According to PW91, the tungsten titanium oxide WTiO4 (Cmmm) has a calculated Eg of 0.00 eV.

At the HSE06@PBE level, Ba2AlTaO6 (P4/mmm) (+3.6% shear strain between [100] and [001]) shows a calculated Eg of 2.79 eV.

According to HSE06 hybrid DFT, AlB5N6 (P-6m2) has a calculated Eg of 3.99 eV.

According to DFT (PBEsol), Mg2HfSiO6 (Cc) has a calculated Eg of 4.55 eV.

At the DFT (PBEsol) level, the scandium oxide Sc2O3 (R-3c) (-2% uniaxial strain along [1-100]) shows a calculated Eg of 4.19 eV. When unstrained Sc2O3 (Ia-3) is measured, the band gap is 6.0 eV (approximate).

According to HSEsol, BiSbTe3 (P2/m) (+3% uniaxial strain along [010]) has a calculated Eg of 0.30 eV.

At the HSE03 level, a freestanding sheet of ordered GaTeCl0.5I0.5 (+0.75% biaxial strain in its plane) shows a calculated Eg of 2.38 eV.

At the DFT-LDA level, In2GeSiO7 (Cm) (+1.6% biaxial strain in the (100) plane, other dimensions held) shows a calculated Eg of 2.05 eV.

At the PW91 level, Ca2TiNbO6 (P4/mmm) shows a calculated Eg of 0.00 eV.

According to HSE06 hybrid DFT, the calcium gold arsenide Ca2AuAs (Fm-3m) (-3% biaxial strain in the (110) plane) has a calculated Eg of 0.20 eV.

According to PW91, the lanthanum iron germanide LaFeGe (P-62m) (on the lattice of ScFeGe) has a calculated Eg of 0.00 eV.

At the HSE06+D3(BJ)-ATM level, ordered Mg0.5Zn0.5O (Cm) (+2% biaxial strain in the (100) plane) shows a calculated Eg of 3.68 eV. In the lab, Mg0.5Zn0.5O (alloy) shows a band gap of 4.5 eV (film, metastable solid solution).

According to HSE06@PBE, ordered W0.75Mo0.25S2 (P-6m2) (at 4 GPa) has a calculated Eg of 1.05 eV. In experiments on W0.75Mo0.25S2 (alloy, P63/mmc), the band gap is 2.27 eV (1 layer, 300 K, scanning tunnelling spectroscopy).

According to DFT (PBE), the Mo-Nb-Ag-Al compound MoNbAg2Al4 (Pmm2) (-2.4% biaxial strain in the (100) plane) has a calculated Eg of 0.00 eV.

At the DFT (PBE) level, Cr3SiO8 (Pmmm) (+1.6% uniaxial strain along [001]) shows a calculated Eg of 0.00 eV.

At the optB86b-vdW level, 8H-SiC (P63mc) (+1.5% uniaxial strain along [11-20], other dimensions held) shows a calculated Eg of 1.70 eV. In experiments on unstrained SiC (8-layer polytype, P63mc), the band gap is 2.8 eV (optical).